* chalcopyrite CuInTe2, Sb at the In position (Sb_In), 1 out of 8: HISS theoretical widest gap in the density of states around EF 0.689 eV, theoretical energy gap between occupied and unoccupied states 0.689 eV [measured: undoped CuInTe2 (I-42d): band gap 0.95 eV]
* Hf2Cr3Mn in R-3m, neutral Hf vacancy, 24-atom cell, from the pure elements: HSE06 (remark: doubtful: it includes the strain energy of another functional's geometry) energy of formation 5.50 eV
* In3GaAlSb5 (100) surface in Imm2, film 4.5 angstroms in thickness: LDA electron affinity χ 3.94 eV
* Cs2Ge3Te5 (010) surface in C2/m, film 4.3 angstroms in thickness: HISS electron affinity χ 3.55 eV
* W8Cr in I4/mmm: BEEF-vdW near-Fermi-level density of states (DOS, window half-width ≈ 0.4 eV) 0.555 states/eV per atom
* SrCd2Ge2 in I4/mmm: r²SCAN+SOC near-Fermi-level density of states (DOS, window half-width ≈ 0.2 eV) 0.370 states/eV per atom
* Mo2Cr in P-3m1, Re at the Mo position (Re_Mo), 1 out of 18: SevenNet-0 (machine-learned potential) substitutional energy -0.40 eV
* GeBi2Te4 in R-3m, Si at the Bi position (Si_Bi), 1 out of 8: LDA (remark: doubtful: it includes the strain energy of another functional's geometry) substitutional energy 0.84 eV
* B2S2O9, neutral B vacancy in a sheet, 52-atom cell: r2SCAN net magnetic moment of the simulation cell (spin only) 3 μ_B, maximum local spin moment 0.922 μ_B
* Ba2ZrMnO6 in Fm-3m: r2SCAN (remark: not the ground state) νH 0.235, longitudinal wave speed cL in a polycrystal 7.016 km s⁻¹, transverse sound velocity vt of the polycrystalline aggregate 4.127 km s⁻¹, Debye temperature ΘD from the average sound velocity 576.8 K
* RuCoNiAl3 in P3m1, Pb substituting for Al (next to 6 Al, 3 Co, 2 Ni and 3 Ru), 1 in 18: PET-OMAD-S (machine-learned potential) substitutional energy 3.50 eV
* Ca2ZnO3 (110) surface in Cmc21, film 11.2 angstroms in thickness: HSE12s (remark: doubtful: the cells may differ in a second way, such as a distortion that only some of them made, so their differences needn't come from the stated change) theoretical band gap 3.24 eV
* Rb5Co2O4 in P-1, Ni substituting for Co (3-fold site), 1 in 8: r²SCAN0 theoretical energy gap between occupied and unoccupied states 3.311 eV, net magnetic moment of the simulation cell (spin only) 19 μ_B, maximum local spin moment 2.525 μ_B
* Bi2Te2Se in P21/m: optB86b-vdW (remark: doubtful: it includes the strain energy of another functional's geometry) ΔEf -0.20 eV per atom [measured: Bi2Te2Se (R-3m): formation enthalpy -102 kJ/mol (at 298 K, by electromotive force measurements)]
* LaPd2Hg2 in Fmmm: r2SCAN lattice parameter a 5.969 angstrom, b 5.965 angstrom, c lattice constant 12.61 angstrom, calculated density 11.14 g/cm^3, mean NN distance 2.813 angstrom, avg. distance from Hg to its 8 NNs 2.896 angstrom
* Y4Ge2N in I4/mmm, (001) surface, 7.5 Å film: r2SCAN specific surface energy 0.93 J m-2
* Mg2Nb2O7 in C2/m: SevenNet-0 (machine-learned potential) (remark: without LO-TO splitting) highest-frequency Γ mode without LO–TO splitting 891 1/cm
* TiHf5NbC7 in Cm, N at the C position (N_C) (site 2 of 7), 1 out of 21: PBEsol substitutional energy -2.13 eV
* Cd3ZnS4 in Amm2: r2SCAN lattice parameter a 4.053 angstrom, b 8.148 angstrom, c lattice constant 11.55 angstrom
* Zr3Pd4 in R-3, Li at the Pd position (Li_Pd) (site 2 of 3), 1 out of 16: HSE06 near-Fermi-level density of states (DOS, window half-width ≈ 0.4 eV) 0.523 states/eV per atom
* GdPtAl4Ge2 in C2/m: MACE-MPA-0 (machine-learned potential) mean atomic volume 19.8 Å³/atom
* Mg2CdZn2O5 in I-4m2, La substituting for Mg, 1 in 10: r2SCAN substitutional energy -0.67 eV
* SrPdTe in P63/mmc, S at the Te position (S_Te), 1 out of 18: PET-OMAD-S (machine-learned potential) substitutional energy -0.15 eV
* WMo3Se4Te4 in Cm: PET-OMat-S+D3(BJ) (machine-learned potential) arithmetic mean of the Voigt and Reuss shear moduli 38.46 GPa, Young's modulus (Voigt–Reuss–Hill average) 93.55 GPa, νH 0.216
* Y3WO7 in C2221, Se at the O position (Se_O) (site 2 of 5), 1 out of 28: BEEF-vdW near-Fermi-level density of states (DOS, window half-width ≈ 0.4 eV) 0.059 states/eV per atom
* SrAgCuSi2 in I-4m2: OFR2 near-Fermi-level density of states (DOS, window half-width ≈ 0.4 eV) 0.325 states/eV per atom
* Sc3Cu4Si2 in P-62m: PBEsol theoretical band gap 0.00 eV
* Fr2Ni3S4 in Fmmm: HISS theoretical Eg (direct) 3.400 eV
* RuPt6Pd in P4/mmm, neutral Pd vacancy defect (Vac_Pd), supercell of 32 atoms: r2SCAN near-Fermi-level density of states (DOS, window half-width ≈ 0.4 eV) 1.371 states/eV per atom
* LiBa5Nb4O15 in R-3m, neutral Ba vacancy defect (Vac_Ba) (site 1 of 3), pure-element reservoirs, 25-atom supercell: LDA (remark: doubtful: it includes the strain energy of another functional's geometry) energy of formation 7.29 eV
* SrCa8Mg4 in C2/m, Ta substituting for Ca (14-fold site), 1 in 16: LDA (remark: doubtful: it includes the strain energy of another functional's geometry) substitutional energy 3.54 eV
* Y2ScRh3 (010) surface in Cmmm, film 14.1 angstroms in thickness: HISS theoretical band gap 0.00 eV